| Compound | Space group | System | expt. | Theory | Remark | Result |
|---|---|---|---|---|---|---|
| Au2K2Te4Zr | C222, #21 | - | - | HSE06 | - | calculated Eg^dir 1.80 eV |
| CsInO6Zr2 | Immm, #71 | - | - | HSE06 | - | calculated Eg^dir 5.49 eV |
| spinel MgIn2O4 | Fd-3m | - | - | r²SCAN | - | calculated Eg^dir 2.60 eV |
| Cd2IP | I-42d, #122 | - | - | HSE06 | - | calculated Eg^dir 2.02 eV |
| YOBr | P4/nmm | - | - | HSE06 | - | calculated Eg^dir 5.69 eV |
| barium diiodide | Fm-3m, #225 | - | - | HSE06 | - | calculated Eg^dir 4.51 eV; calculated energy gap including spin-orbit interaction 4.44 eV |
| InAlS3 | Cmc21 | - | - | HSE06 | - | calculated Eg^dir 3.18 eV; D_calc 3.25 g/cc; formation energy with respect to competing phases 13 meV atom⁻¹ |
| CsMgI3 | P63/mmc | - | band gap = 4.8 eV (CsNiCl3 type, approximate value) | r2SCAN+rVV10 | - | calculated Eg^dir 3.75 eV |
| Er2SSe2 | Immm, #71 | - | - | HSE06 | 4f levels left out | calculated Eg^dir 2.23 eV |
| TlSbF8 | P-1 | - | - | HSE06 | - | calculated Eg^dir 5.18 eV |
| F4LaO2Ta | I4/m, #87 | - | - | HSE06 | - | calculated Eg^dir 5.28 eV |
| caesium silver antimony chloride | R-3m, #166 | - | - | HSE06 | - | calculated Eg^dir 3.15 eV |
| O2S5W2Zn | C2, #5 | - | - | HSE06 | - | calculated Eg^dir 2.33 eV |
| B2O6PbPo | R-3, #148 | - | - | HSE06 | - | calculated Eg^dir 4.52 eV |
| BaNiO6Te | P312, #149 | no spin | - | r2SCAN+rVV10 | - | calculated Eg^dir 1.65 eV |
| Ac3S3Sb | R3c, #161 | - | - | HSE06 | - | calculated Eg^dir 1.28 eV |
| half-Heusler RuSbV | - | - | - | HSE06 | - | calculated Eg^dir 1.79 eV |
| PSN | R3, #146 | - | Pb2ScNbO6 (alloy, Pm-3m): band gap = 3.2 eV (optical absorption edge) | HSE06 | - | calculated Eg^dir 4.03 eV |
| AsITe | P3m1, #156 | - | - | r2SCAN+rVV10 | - | calculated Eg^dir 1.25 eV |
| hurlbutite (Be2CaO8P2) | - | - | - | r²SCAN | - | calculated Eg^dir 6.68 eV |
| BiF6Y | Pmn21, #31 | - | - | HSE06 | - | calculated Eg^dir 7.17 eV; calculated energy gap including spin-orbit interaction 5.75 eV |
| sodium hexafluorozirconate(IV) | Pmn21, #31 | - | - | r²SCAN | - | calculated Eg^dir 7.18 eV |
| SrCd2Br6 | R-3 | - | - | vdW-DF3-opt2 | - | calculated Eg^dir 2.86 eV |
| Cl2O4TcTl | I-4, #82 | - | - | HSE06 | - | calculated Eg^dir 3.53 eV |